Ti₃Ni₄ (I4/mmm, no. 139) by EAM (force field) (remark: doubtful: it relaxed to a cell whose proportions differ from the given one's by over 8%) -> lowest optical phonon at the zone centre (negative if imaginary) 101.7 cm⁻¹
α-La₂WO₆, under biaxial strain of -2.25% in the (001) plane by DFT (PBEsol) -> volume 14.4 Å³ per atom [experimental value: unstrained La2WO6 (Pmn21): volume = 15.04 Å³/atom (298 K, diffraction)]
Rh₈Ge (I4/mmm, no. 139) by PET-MAD-S 1.6 (machine-learned potential) -> elastic constant C44 133.6 GPa, Poisson's ratio (Hill average) 0.314, longitudinal speed of sound in a polycrystal 5.456 km/s, transverse speed of sound in a polycrystal 2.844 km/s, elastic Debye temperature 395.3 K
orthorhombic molybdenum hexafluoride, -0.75% [001] uniaxial strain by evGW0@r²SCAN -> calculated smallest direct gap 8.186 eV
Bi₃SbS₃ (P2₁/m, no. 11) by PET-MAD-S 1.6 (machine-learned potential) -> volume 30.9 Å³ per atom
strontium aluminum niobate (Fm-3m, no. 225), under biaxial strain of +1.5% in the (111) plane by HSE06 hybrid DFT -> volume 12.0 Å³ per atom
In₃Ag₂Co₂Sb₃ (P3m1, no. 156) by r²SCAN+SOC -> calculated band gap 0.00 eV
Na₃Ba₃Sb₂Bi (P-62m, no. 189), 3 GPa by GLLB-SC -> mean electron effective mass 0.29 electron masses
Fe₂Sb₃ (R-3c, no. 167), under biaxial strain of +1.5% in the (0001) plane by HSE06 hybrid DFT -> net magnetic moment 1.06 μB per atom
HfCo₄Al₅ (P4/mmm, no. 123) by MACE-MPA-0 (machine-learned potential) (remark: without LO-TO splitting) -> highest zone-center phonon frequency 369 cm⁻¹
TiMn₄Al (F-43m, no. 216), under biaxial strain of -4.5% in the (111) plane by DFT-LDA -> reflectance at 589 nm 69.36 %, refractive index at 589 nm 3.531, extinction coefficient at 589 nm 5.056, refractive index at 193 nm 0.869, extinction coefficient at 193 nm 2.437
Mg₄CuSe₅ (Immm, no. 71) by MACE-MPA-0 (machine-learned potential) -> shear modulus (Hill average) 17.62 GPa, Young's modulus (Hill average) 48.29 GPa, Poisson's ratio (Hill average) 0.370, longitudinal speed of sound in a polycrystal 4.337 km/s, transverse speed of sound in a polycrystal 1.968 km/s, elastic Debye temperature 242.2 K
chromium diboride (R-3m, no. 166) by DFT-LDA -> density of states within about 0.2 eV of the Fermi level 0.397 states/eV per atom
CuNbO₃ (C2/m, no. 12) by DD-r²SCANH -> calculated smallest direct gap 2.628 eV [experimental value: smallest direct gap = 2.09 eV (powder, diffuse reflectance)]
Cd₇HgS₇Se (R3m, no. 160), +2% [0001] uniaxial strain by PET-OMAD-S (machine-learned potential) -> energy relative to the unstrained cell 2.045 meV/atom, uniaxial stress, positive in tension 1.322 GPa
HfZrPt₁₂In₂ (I4/mmm, no. 139), under biaxial strain of +1.5% in the (110) plane by HSE12s -> volume 16.2 Å³ per atom